PBEsol predicts that ordered ZnTe<sub>0.75</sub>Se<sub>0.25</sub> (space group P-43m) has a mean atomic volume of 27 Å^3/atom.

In experiments on Zn (P63/mmc), the volume is 15.21 Å³/atom (diffraction). PBEsol gives hexagonal close-packed Zn a mean atomic volume of 14 Å^3/atom.

rev-vdW-DF2 gives PbCdS<sub>2</sub> (space group Cm) (external pressure of 0.5 GPa) a mean atomic volume of 24 Å^3/atom.

When SnO2 (P42/mnm) is measured, the volume is 11.92 Å³/atom (diffraction). rev-vdW-DF2 gives SnO<sub>2</sub> (space group P3<sub>2</sub>21) a mean atomic volume of 17 Å^3/atom.